With rev-vdW-DF2, we obtain for Si5C7 (Amm2) (under 1 GPa pressure) an average volume per atom of 12.5 Å³ per atom.
With SCAN, we obtain for La2CoHfO6 (P4/mmm) (remark: doubtful) a largest on-site spin moment of 0.982 Bohr magnetons.
With rSCAN, we obtain for W2Mo3 (R-3m) a N(E) within ~0.2 eV of E_F of 0.729 states/eV per atom.
Calculations on NbAs (P63/mmc) with PET-OMAD-S (machine-learned potential) yield a lowest ω_opt(Γ) (< 0 if imaginary) of 167.6 1/cm.
With GLLB-SC, we obtain for Pb5ZnS5Se (P2) (remark: doubtful) an effective mass of electrons of 0.32 m0.
Calculations on Zn4SSe2Te (I-4) with DFT (PBE) yield a directional harmonic mean hole mass ⟨1/m_h*⟩⁻¹ of 0.232 m0, a Hill shear modulus of 26.81 GPa, an E_VRH of 69.27 GPa, an elastic constant C11 of 78.41 GPa and an elastic constant C12 of 43.99 GPa.
Calculations on Mo3RuPt2Si3 (P3m1) with PET-OMat-S (machine-learned potential) yield a Hill shear modulus of 32.70 GPa, an E_VRH of 92.83 GPa, an elastic constant C11 of 251.5 GPa, an elastic constant C12 of 172.7 GPa, an elastic constant C13 of 148.9 GPa and an elastic constant C33 of 280.6 GPa.
With PET-MAD-S 1.6 (machine-learned potential), we obtain for hcp Cu (P63/mmc) (remark: without LO-TO splitting) a top zone-centre optical mode of 256 1/cm.
With DFT (PBE), we obtain for AlSb (Cmcm) an average volume per atom of 24.1 Å³ per atom. As measured, AlSb (F-43m) has a volume of 28.86 Å³/atom (diffraction).
With DFT (r2SCAN), we obtain for Au2Pb (Fd-3m) (+1.2% biaxial strain in the (110) plane) a lowest ω_opt(Γ) (< 0 if imaginary) of -26.10 1/cm.
With DFT (r2SCAN), we obtain for a sheet of HfSnSe2Te2 (-1.5% biaxial strain in its plane) (remark: doubtful) a work function Φ of 5.42 eV.
Calculations on ZnGeN2 (R-3m) (biaxial ε_∥ = +1%, (10-10) plane) with DFT (PBEsol) (remark: doubtful) yield a directional harmonic mean hole mass ⟨1/m_h*⟩⁻¹ of 0.615 m0.
With DFT (PBE), we obtain for Sr6SnPbO2 (I4/mmm) an average volume per atom of 27.9 Å³ per atom.
Calculations on Fe5Co4Pd (P4/mmm) (biaxial ε_∥ = +0.5%, (001) plane) with DFT (PBEsol) yield a N(E) within ~0.2 eV of E_F of 0.763 states/eV per atom, a near-E_F spin polarization of -64.44 %, a largest on-site spin moment of 2.848 Bohr magnetons, a strain-induced change in total energy of 0.303 meV per atom and a half-trace of the in-plane stress tensor (compression negative) of 1.090 GPa.
With hybrid DFT (HSE06), we obtain for SrAg2ZrS4 (Cmm2) a calculated E_g^dir of 1.972 eV.
Calculations on kesterite-type Cu2ZnSnS4 with PET-OMat-S (machine-learned potential) yield an average volume per atom of 20.3 Å³ per atom. Measurements on it find a volume of 20.02 Å³/atom (293 K, diffraction).